C6H6N4S4 (C2/c): calculated and measured properties

Volume. Calculations give 12.36 Å³/atom with r²SCAN+rVV10. Measurements give 13.40 Å³/atom (293 K, diffraction).